Simulation summary

HSE06@PBE gives NaP3 (space group R-3m) a calculated band gap of 1.2 eV.

revPBE predicts that B2 YCu has a formation energy of -0.2 eV/atom. In experiments on it, the formation enthalpy is -39 kJ/mol.

AM05 gives body-centered tetragonal indium (biaxially strained by +1.5% in the (001) plane, cell otherwise fixed) a calculated band gap of 0.0 eV. When unstrained In (I4/mmm) is measured, the band gap is 0 eV (a metal, no gap).

vdW-DF-cx predicts that γ-titanium aluminide has a resistivity times mean free path, ρλ (in the basal plane) of 8.142 10⁻¹⁶ Ω m² and a resistivity times mean free path, ρλ (along c) of 10.36 10⁻¹⁶ Ω m².

r²SCAN gives cubic BaF2 (space group Fm-3m) a calculated band gap of 7.3 eV. In experiments on it, the band gap is 11.0 eV (cubic fluorite).

GGA-PBEsol gives RuCoSi (space group F-43m) an elastic Debye temperature of 332.9 K.

r²SCAN+rVV10 gives BN (boron nitride) (space group P-6m2) (initial structure: WC type) a density of states within about 0.2 eV of the Fermi level of 0.207 states/eV per atom and a mean Fermi velocity of 9.096 10⁵ m/s.

PBEsol+D3(BJ) gives K3OI (space group Pm-3m) (at 4 GPa) a mean electron effective mass of 0.32 m_e.

GGA-PBE gives AlB2-type TaB2 (space group P6/mmm) a density of states within about 0.2 eV of the Fermi level of 0.350 states/eV per atom and a mean Fermi velocity of 8.516 10⁵ m/s.

GGA-PBEsol predicts that zinc-blende BP (space group F-43m) (-1.5% uniaxial strain along [110], other dimensions held) has a calculated band gap of 1.0 eV. Experimentally, unstrained BP (zinc blende, F-43m) has a band gap of 2.0 eV.

GLLB-SC gives LiF (lithium fluoride) a mean electron effective mass of 0.90 m_e.

LDA gives α-titanium a density of states within about 0.2 eV of the Fermi level of 1.089 states/eV per atom and a mean Fermi velocity of 2.708 10⁵ m/s.